Computed values

Formula  Space group  System  Method  Remark  Average electron effective mass [m0]  lab value
cubic CdSe  F-43m  -  AM05+U  -  0.06  CdSe (F-43m): electron mass 0.119 m_e (film, doped, 10.5 nm, 4.2 K, cyclotron resonance)
B1 SrS  -  shear strain of +4.5% between the [001] and [110] directions  GLLB-SC  doubtful  0.44  -
cubic BSb  -  -  DFT-LDA  -  0.32  -
BaAlSiH  P3m1  -  GGA-PBEsol  -  0.27  -
LiBGeO4  I-4  +1.6% biaxial strain in the (001) plane  WC  -  0.58  -
BeZnS2  P-4m2  uniaxial ε_[001] = -3.6%, ε⊥ = 0  LDA (VWN)  -  0.58  -
InBN2  P-4m2  -  PW91+SOC  -  0.17  -
ordered Sn0.375Si0.625  P-43m  -  revPBE  -  0.18  -
ZrSiC2  R3m  +2.25% [0001] uniaxial strain  GGA-PBEsol  -  0.49  -
HfSiC2  R3m  -  GGA-PBEsol  doubtful  0.43  -
rocksalt CaS  Fm-3m  -  GGA-PBEsol  -  0.40  -
ceria (CeO2)  Fm-3m  biaxially strained by -1.5% in the (001) plane  MS2  doubtful  3.06  -
calcite-type AlBO3  R-3c  -  DFT-LDA  -  0.96  -
α-B  -  biaxially strained by -2% in the (0001) plane  vdW-DF2  doubtful  1.33  unstrained B (β-rhombohedral, R-3m): electron mass 4.5 m_e
rutile MgF2  P42/mnm  at 2 GPa  GLLB-SC  -  0.60  -
K4HBr3  Pm-3m  -  rSCAN  -  0.83  -
AlBN2  P-4m2  -  optB88-vdW  -  0.42  -
ordered Sn0.5Ge0.25Si0.25  P-4m2  -  r²SCAN  doubtful: the gap is so narrow that the bands may be inverted  0.11  -
MgGeO2  R-3m  -  mBJ  -  0.59  -
InGa2AlAs4  P-4m2  -  PBE+D3  -  0.03  -
galena (PbS)  Fm-3m  -  vdW-DF-cx  -  0.14  electron mass 0.16 m_e (halite)
periclase (MgO)  -  biaxially strained by -2.4% in the (111) plane  GGA-PBEsol  -  0.36  -
CsKH2  P4/mmm  -  DFT-LDA  -  0.49  -
LiBaAs  P-6m2  P = 0.5 GPa  DFT-LDA  -  0.12  -
zinc-blende CdTe  F-43m  -  GGA-PBE  -  0.05  electron mass 0.11 m_e (zincblende, 300 K)
GaB3P4  P-43m  -  GGA-PBE  -  0.24  -
ordered Sc0.5Al0.5N  P-4m2  -  GGA-PBE  -  0.64  -
CaMgSi2O6  R-3  -  GGA-PBE  -  0.53  -
Sc2AlN3  P3m1  -  rSCAN  -  1.62  -
antifluorite Na2S  -  P = 2 GPa  GLLB-SC  -  0.37  -
cuprite Cu2O  -  (001) biaxial strain, ε∥ = +1%, ε⊥ = 0  MS2  -  0.98  unstrained Cu2O (cuprite, Pn-3m): electron mass 0.99 m_e (polaron mass, before polaron correction)
K2NiF4-type Ba2SnO4  -  P = 1.5 GPa  GGA-PBEsol  -  0.39  -